RPA gives claudetite I (arsenious oxide) (at the r2SCAN+rVV10 geometry) an atomization energy per atom of 3.96 eV per atom. Experimentally, it has a cohesive energy of 4.1007 eV per atom (claudetite, 0 K).
LC-ωPBE gives tetragonal Pb2CsBr5 (at the r2SCAN+rVV10 geometry) a calculated energy band gap of 8.48 eV. In the lab, it shows an optical gap of 3.4 eV (tetragonal layered, single crystal, UV-vis absorption).
HSE06+D3 predicts that cubic potassium metatantalate (remark: the highest of several) has a Γ-point LO phonon wavenumber of 835 1/cm.
AM05 gives Th3P4-type La3S4 a rigidity modulus μ of the isotropic aggregate of 35.5 GPa, a polycrystalline Young's modulus E of 93.0 GPa, an isotropic transverse contraction ratio of 0.311, a C11 of 130 GPa, a C12 of 57.9 GPa and a C13 of 57.9 GPa.